GaAl$_5$ [P6$_3$/mmc] / r2SCAN meta-GGA / atomic volume 16.1 Å^3/atom
MnP-type IrSi [Pnma] / r2SCAN meta-GGA / atomic volume 14.1 Å^3/atom [observed: volume 13.99 Å³/atom (diffraction)]
Na$_2$LiMgB$_6$C$_6$ [P312] / isotropic Eliashberg theory in PBEsol / superconducting T$_c$ within the isotropic approximation to Eliashberg theory 21.6 K
cubic AlP, temperature: 300 / HSE06+D3 / κ$_L$,c (300 K, BTE, HSE06) 111.49 W m-1 K-1 [observed: thermal conductivity 92 W/(m K) (cubic)]
KBa$_2$CrNbReO$_9$ [P6$_3$/mmc] / r2SCAN+DMFT at 600 K / relative change in resistivity for a tenfold reduction in the assumed scattering rate 40 % / κ$_e$(600 K) from paramagnetic DMFT 0.8 W m-1 K-1 / S²σ (paramagnetic, DMFT, T = 600 K) 1.1 μW/(cm K²)
Tc$_3$N [P6$_3$/mmc] / r2SCAN meta-GGA / bulk modulus 351 GPa
Nb$_2$GeSi$_2$As [P4mm], spin-orbit: if heavy / r2SCAN meta-GGA / electron-phonon resistivity at 300 K along the direction of highest conductivity 18.07 μΩ-cm / resistivity anisotropy ρ$_{max}$/ρ$_{min}$ 3.52 / electrical resistivity due to phonon scattering at 77 K in the Ziman approximation, using r2SCAN with any correction for spin-orbit interaction 2.50 μΩ-cm / d ln ρ$_e$-ph/dT at T = 300 K (r2SCAN, SOC-corrected where applicable) 0.394 % per K / electron Drude lifetime τ$_D$ at T = 300 K from r2SCAN, with spin–orbit correction if any 19.4 fs / ω$_p$ (r2SCAN + SOC correction, if any) 3.26 eV
AlSi2ON3 [P63/m] / HSEsol / formation energy -1.76 eV per atom
Rb2TaSbO6 [Fm-3m] / a fit to the RPA's screening (on r2SCAN's bands) / inverse range of the dielectric screening 1.44 Å⁻¹
MgIn2SnAs4 [I-42m] / r2SCAN+rVV10 / lattice thermal conductivity along the most conductive direction at 300 K (BTE, r2SCAN) 12.66 W m-1 K-1 / increase in lattice thermal conductivity on isotopic purification at 300 K (dispersion-corrected r2SCAN) 0.8 %
behoite (Be(OH)$_2$) / r2SCAN meta-GGA / ρ$_{calc}$ 1.94 g cm⁻³ / energy relative to competing phases -5 meV per atom / cohesive energy (E$_{coh}$) 4.65 eV per atom [observed: density 1.926 g/cm³ (293 K, crystalline), cohesive energy 517.98 kcal/mol (single crystal, atomization enthalpy at 298.15 K)]
HfTa$_3$O$_6$ [R$\bar{3}$], temperature: 300 / r2SCAN meta-GGA / c-axis κ$_{lat}$ at 300 K from first-principles Boltzmann transport (r²SCAN) 14.48 W m-1 K-1 / ratio of lattice thermal conductivity to coefficient of linear thermal expansion at 300 K (r2SCAN) 3.87 MW/m
ordered Mg$_{0.875}$Zn$_{0.125}$O [Fm$\bar{3}$m], temperature: 300 / Boltzmann equation in PET-MAD, on a structure that the potential relaxed and DFT didn't / direction-averaged lattice thermal conductivity at 300 K from the phonon BTE with a machine-learning interatomic potential 19.89 W m-1 K-1 / maximum directional lattice thermal conductivity κ$_{lat}$ at T = 300 K (BTE with MLIP force constants) 19.89 W m-1 K-1 / lattice thermal conductivity along the least conductive direction at 300 K (BTE, machine-learned potential) 19.89 W m-1 K-1 / lattice thermal conductivity anisotropy ratio κ$_{max}$/κ$_{min}$ at 300 K (BTE, machine-learned potential) 1.00 / mean lattice contribution to the thermal conductivity at 300 K with all elements monoisotopic (Boltzmann equation, machine-learnt potential) 21.12 W m-1 K-1 / MLIP-predicted mean relative line width of the phonon modes at 300 K from the Peierls-Boltzmann equation 1.09 %
Pd2Ga2O7 [C2/m] / r2SCAN meta-GGA / shear modulus of elasticity 38 GPa / Young's modulus (Y) 97 GPa
La$_5$YO$_6$Te$_3$ [Imm2] / r2SCAN+rVV10 / bulk modulus 77 GPa
Cu$_3$Al [C2/m] / r2SCAN meta-GGA / r2SCAN resistivity of a square wire of width 8 nm at 300 K, including any spin-orbit correction 15.2 μΩ-cm / electron Drude lifetime τ$_D$ at T = 300 K from r2SCAN, with spin–orbit correction if any 16.5 fs / electrical resistivity due to phonon scattering at 77 K in the Ziman approximation, using r2SCAN with any correction for spin-orbit interaction 0.71 μΩ-cm / ω$_p$ (r2SCAN + SOC correction, if any) 7.68 eV / d ln ρ$_e$-ph/dT at T = 300 K (r2SCAN, SOC-corrected where applicable) 0.372 % per K / ρ$_{max}$/ρ$_{min}$ over directions (r2SCAN, SOC-corrected where applicable) 1.34
ordered Sn$_{0.5}$Ge$_{0.5}$Se$_{0.5}$S$_{0.5}$ [Pmc2$_1$], temperature: 900, bands: hse06, carriers: holes, doping: 19 / strained cells' stresses (r2SCAN+rVV10) / longitudinal modulus used as AMSET input 62 GPa
AlCs2NO3Ti [R3] / DD-RSH-CAM with spin-orbit coupling / theoretical DD-RSH-CAM direct–fundamental gap difference E$_g$,dir − E$_g$ 0.00 eV
CsPrCdS$_3$ [Cmcm] / r2SCAN meta-GGA (remark: 4f moments left out) / net magnetic moment μ 0.00 μB per atom
HoScNi [Pnma], (101)-oriented surface, NSP calculation / r2SCAN meta-GGA / surface energy γ 1.38 J/m^2
FeCo6Ga5 [Cmmm] / r2SCAN meta-GGA / largest atomic magnetic moment 3.06 μ_B / volume magnetization μ$_{0M}$ 0.00 T / magnitude of the spin polarisation P at the Fermi energy 0.00 % / E(lowest non-FM order) − E(FM) -15 meV per magnetic atom
LaZnAlP2O [P63mc] / HSE06 hybrid DFT / atomic volume 19.4 Å^3/atom
Sc$_2$Fe$_3$Al [R$\bar{3}$m] / revTPSS / atomic volume 14.4 Å^3/atom
Cu$_2$WO$_4$ [I4$_1$/amd] / r2SCAN meta-GGA / net magnetic moment μ 0.00 μB per atom